Within r2SCAN meta-GGA, RhPt7 (Fm-3m) is found to have a volume per atom of 15.1 Å³/atom.
Within r2SCAN meta-GGA, Ag2SnSeS2 (Cmc2_1, orthorhombic) is found to have a volume per atom of 25.6 Å³/atom.
Cs2SnP2 (Ibam, orthorhombic) was studied in r2SCAN meta-GGA, where its volume per atom equals 37.8 Å³/atom.
Within r2SCAN meta-GGA, Cd3BeS4 (I-42m, tetragonal) is found to have a volume per atom of 22.0 Å³/atom.
Dion–Jacobson perovskite RbSr2Nb3O10 was studied in r2SCAN meta-GGA, where its volume per atom equals 14.7 Å³/atom. In the lab, RbSr2Nb3O10 (P4/mmm) shows a volume of 14.48 Å³/atom (diffraction).
Y2PdAg (Fm-3m, cubic) was studied in r2SCAN meta-GGA, where its volume per atom equals 22.6 Å³/atom.
FePd3 (I4/mmm, tetragonal) was studied in r2SCAN meta-GGA, where its volume per atom equals 14.4 Å³/atom.
Cd2Ga2O5 (R3m, rhombohedral) was studied in r2SCAN meta-GGA, where its volume per atom equals 12.6 Å³/atom.